First-principles data

compound  space group  system  method  remark  result  lab value
Li5BiO5  C2/m, no. 12  -  MACE-MPA-0 (machine-learned potential)  -  wavenumber of the lowest-lying optical phonon at the Brillouin zone centre (negative if imaginary) 82.13 cm-1  -
lithium orthoniobate  C2/m, no. 12  -  AM05  -  formation enthalpy -2.3 eV/atom  -
CFN  Imm2, no. 44  -  EV93  -  electron band mass 0.81 m_e  -
TiNb6In  Amm2, no. 38  -  r2SCAN meta-GGA  -  volume 18 A^3/atom  -
Zn3STe2  P3m1  -  r2SCAN meta-GGA  -  electron band mass 0.17 m_e  -
In2TiF6  C2/m  -  HSE06 hybrid DFT  -  absorption edge at α = 10 μm⁻¹ 2.523 eV; reflectance (589 nm) 15.57 %; 589 nm refractive index 2.304; extinction coefficient at 589 nm 0.007; 193 nm refractive index 1.861; extinction coefficient at 193 nm 1.327  -
Sb2Ga2SSe5  Cm  -  rev-vdW-DF2  -  ⟨dNN⟩ (Sb site, 4-fold coordination) 2.799 Å  -
Hf2Zr2TiO10  R3m, no. 160  -  MACE-MPA-0 (machine-learned potential)  -  formation enthalpy -3.4 eV/atom  -
magnesium thioaluminate  R-3m, no. 166  -  r2SCAN+rVV10  -  electron band mass 0.47 m_e  -
Ti2Rh2Co2ZnAl  P4mm, no. 99  -  PBEsol+DMFT  -  calculated Eg 0.0 eV  -
NbS  P-6m2  -0.75% uniaxial strain along [1-100]  DFT (PBEsol)  -  volume 15 A^3/atom  unstrained NbS (P-6m2): volume 15.55 Å³/atom (diffraction)
In3AuAl3Ge2  P-62m, no. 189  (10-10) in-plane biaxial strain of -2.4%  DFT (PBEsol)  -  DOS within ~0.2 eV of EF 0.347 states/eV per atom; mean in-plane stress σ∥ (positive = tensile) -1.580 GPa  -
FeAu  R-3m  spins ferromagnetic  RPA@PBEsol  doubtful: it includes the strain energy of another functional's geometry  formation enthalpy 0.2 eV/atom  -
Zr4Ni5Pt3Sn4  P-43m  -  r2SCAN meta-GGA  -  volume 17 A^3/atom  -
SrPb5Se6  C2/m, no. 12  -  r2SCAN meta-GGA  -  electron band mass 0.20 m_e  -
C10H4N2S2  P21/c  +3% biaxial strain in the (010) plane  r2SCAN+rVV10  -  volume 12 A^3/atom  unstrained C10H4N2S2 (P21/c): volume 12.86 Å³/atom (293 K, diffraction)
CuSn2Te3  Immm, no. 71  in the AgSn2Te3 lattice  DFT-LDA  -  calculated Eg 0.0 eV  -
Y3C2  R-3m, no. 166  -  MACE-MPA-0 (machine-learned potential)  without LO-TO splitting  highest-frequency Γ mode without LO–TO splitting 440 cm-1  -
NaLi2Ba3SbBi2  Imm2, no. 44  -  r2SCAN meta-GGA  -  orientationally averaged effective hole mass (harmonic average) 0.223 m_e  -
W4Mo3  R-3m, no. 166  -  HSE06 hybrid DFT  -  volume 16 A^3/atom  -
FGT  P6_3/mmc, no. 194  -  r2SCAN+rVV10  -  net magnetization 1.2 μB per atom  saturation moment per atom 0.7391 μB (2 K, vibrating-sample magnetometry)
C6H5FN2  P-1, no. 2  P = 3 GPa  r2SCAN+D4  doubtful  electron band mass 4.63 m_e  -
sodium tetraselenophosphate  Pmn2_1, no. 31  -  HLE17  -  electron band mass 0.86 m_e  -
Hf2Ti4PtSb  Pm, no. 6  -  r2SCAN meta-GGA  -  density ρ 9.998 g/cc; average nearest-neighbor distance 2.616 Å; lattice constant a 5.234 Å; lattice parameter b 5.213 Å; cell length c 5.267 Å; conventional-cell β 90.10 deg  -